We ran DFT-r2SCAN on rhombohedral Bi2Sn (#166) and found that its total magnetic moment per atom is 0.00 Bohr magnetons per atom. We ran r²SCAN+rVV10 on trigonal I9Sb3Sc2Te3 (#157) and found that its ΔHf is -0.81 eV/atom. When rhombohedral PrSbSeTh (#160) is calculated with r²SCAN+rVV10 (remark: 4f moments left out), the total magnetic moment per atom is 0.00 Bohr magnetons per atom. We ran DFT-PBE on γ-silver tungstate and found that its volume per atom is 15.2 Å^3/atom. We ran DFT-HSE06 on tetragonal CdGeTe4Tl2 (#121) and found that its calculated band gap Eg is 0.93 eV. When cubic silver selenide (Ag2Se) (#225) is calculated with DFT-r2SCAN, the volume per atom is 21.8 Å^3/atom. In the lab, Ag2Se (P212121) shows a volume of 19.86 Å³/atom (290 K, diffraction). We ran r²SCAN+rVV10 on triclinic Ba3H4O9Sn2 (#2) and found that its calculated density is 6.14 g/cc and its atomization energy per atom is 4.82 eV/atom. We ran r²SCAN+U on hexagonal Cl3KV (#194) and found that its total magnetic moment per atom is 0.00 Bohr magnetons per atom. When hexagonal Mg6NaZn6 (#191) is calculated with DFT-r2SCAN, the volume per atom is 18.5 Å^3/atom. We ran DFT-r2SCAN on hexagonal B2LaOs3 (#191) and found that its volume per atom is 13.8 Å^3/atom. When orthorhombic Ag2BaSe4Sn (#23) is calculated with DFT-r2SCAN, the calculated density is 5.71 g/cc, the energy relative to competing phases is -33 meV/atom and the atomization energy per atom is 3.52 eV/atom. As measured, it has a density of 5.941 g/cm³ (orthorhombic, X-ray density). When hexagonal FeGeSc (#189) is calculated with DFT-PBE, the volume per atom is 16.1 Å^3/atom. We ran DFT-r2SCAN on orthorhombic CaMgNaPt2 (#44) and found that its volume per atom is 21.1 Å^3/atom. We ran r²SCAN+U on cubic iron(III) fluoride (FeF3) (#204) and found that its total magnetic moment per atom is 0.00 Bohr magnetons per atom. We ran DFT-PBE on cubic manganese dioxide (MnO2) (#227) and found that its total magnetic moment per atom is 0.00 Bohr magnetons per atom. When CsCl-type rubidium bromide is calculated with a fit to the RPA's screening (on r²SCAN's bands), the range-separation parameter μ is 1.23 Å⁻¹. We ran r²SCAN+rVV10 on rhombohedral FeH2In3O7 (#160) and found that its calculated density is 5.88 g/cc, its energy relative to competing phases is 42 meV/atom and its atomization energy per atom is 4.54 eV/atom. When orthorhombic MoNbNi6 (#25) is calculated with DFT-r2SCAN, the volume per atom is 11.8 Å^3/atom. We ran r²SCAN+rVV10 on orthorhombic Br5CsK4 (#59) and found that its calculated density is 3.06 g/cc, its energy relative to competing phases is 19 meV/atom and its atomization energy per atom is 3.16 eV/atom. When hexagonal Au2BiSn (#187) is calculated with DFT-r2SCAN, the compression modulus is 84 GPa. We ran DD-RSH-CAM with spin-orbit coupling on tetragonal CdMg4S5 (#82) and found that its calculated band gap Eg is 4.97 eV. When orthorhombic K2O5V2 (#43) is calculated with DFT-r2SCAN, the total magnetic moment per atom is 0.22 Bohr magnetons per atom. When monoclinic SeTeW (#8) is calculated with r²SCAN+rVV10, the ΔHf is -0.32 eV/atom. When monoclinic Cl3SeW (#12) is calculated with r²SCAN+rVV10, the volume per atom is 24.0 Å^3/atom.